SCAN predicts that C6GeHfSi4 [P3m1, trigonal] (superlattice, 1/1 stacking) has a volume of 11 Å³ per atom.
MACE-MPA-0 (machine-learned potential) gives AgAuCuIn [Pmm2, orthorhombic] (superlattice, 2/2 stacking) a volume of 18 Å³ per atom.
DFT (PBE) gives Cd3MgSe4 [P-43m, cubic] a volume of 29 Å³ per atom.
Measurements on HfSiO4 (I41/amd) find a volume of 10.73 Å³/atom (diffraction). DFT (PBE) predicts that hafnium silicate [F-43m, cubic] has a volume of 23 Å³ per atom.
When Br3CsV (P63/mmc) is measured, the volume is 31.36 Å³/atom (diffraction). DFT (PBEsol) predicts that Br3CsV [P6_3/mmc, hexagonal] (remark: not the ground state) has a volume of 31 Å³ per atom.
MEAM (force field) predicts that CoFe2Ni2 [P4/m, tetragonal] (superlattice, 1/1 stacking) has a volume of 11 Å³ per atom.
r2SCAN meta-GGA predicts that Cl6KTeTl [F-43m, cubic] (superlattice, 1/1 stacking) has a volume of 29 Å³ per atom.
Experimentally, AgInTe2 (I-42d) has a volume of 33.02 Å³/atom (diffraction). r2SCAN meta-GGA gives chalcopyrite silver indium telluride a volume of 34 Å³ per atom.